Computed values

Compound, Symmetry, System, experimental value, Functional, Calculated bandgap energy [eV]
HfO6Pb2Ti, Amm2, -, -, PBE0, 4.33
BiGaSe2Te, -, isolated sheet, -, hybrid DFT (HSE06), 0.00
titanium dioxide, Cmc21, -, TiO2 (phase not stated): band gap 3.2 eV (pure), DFT (PBE), 3.27
MoS4W, Pm, +2.4% biaxial (001) strain at constant perpendicular cell length, "unstrained MoS4W (alloy, P63/mmc): band gap 1.4 eV (photoluminescence at ambient conditions)", DFT (PBEsol), 0.00
BaHfO6SrZr, Pmmm, -, -, PBE0, 5.74
IrZn, P63/mmc, on the lattice of IrSn, -, DFT (PBEsol), 0.00
Hf2Ti3N5, R-3m, +2.4% uniaxial strain along [0001], -, LAK, 0.00
CPbSnV, Pmm2, -, -, PBE+D3(BJ), 0.00
Ge3Si, P-6m2, -1% [1-100] uniaxial strain, -, GFN1-xTB (tight binding), 0.00
γ-Si3N4, Fd-3m, -, band gap 5.05 eV, DFT (PBE), 3.47
HfS4Sn, P-3m1, +1.2% (0001) biaxial strain, -, DFT (LDA), 0.64
Hg3Mg2Te5, Imm2, -, -, PBE0@PBE, 1.74
Hf2NbO8Si, Cmm2, -, -, DFT (r2SCAN), 0.00
Ge7Si5, Cm, -, -, rev-vdW-DF2, 0.19
TiTaNbN3, Imm2, "+3.6% biaxial strain in the (010) plane, other dimensions held", -, DFT (LDA), 0.00
AgSb2AlTe5, P3m1, -, -, rev-vdW-DF2, 0.00
MgO2Sn, P21/m, -, -, PBE+D3(BJ), 1.69
F8PbSr3, Pm-3m, lattice parameters set to Ca3PbF8 values, -, PBE0@PBE, 7.34
W2TeO9, Cmmm, -, -, GW (G0W0 from PBE), 1.31
quartz (silica), P3121, -, "band gap 9.0 eV (quartz, approximate)", DFT (LDA), 5.60
HZO, P-4m2, +1% [100] uniaxial strain, -, vdW-DF2, 4.17
Sr2SnZrO6, Amm2, -, -, HSE06@PBE, 3.96
InGaAlN3, Cm, Cm order with 71% unlike pairs, -, HSE06@PBE, 2.42
BaO6Sc2Sn, R3, -, -, hybrid DFT (HSE06), 4.38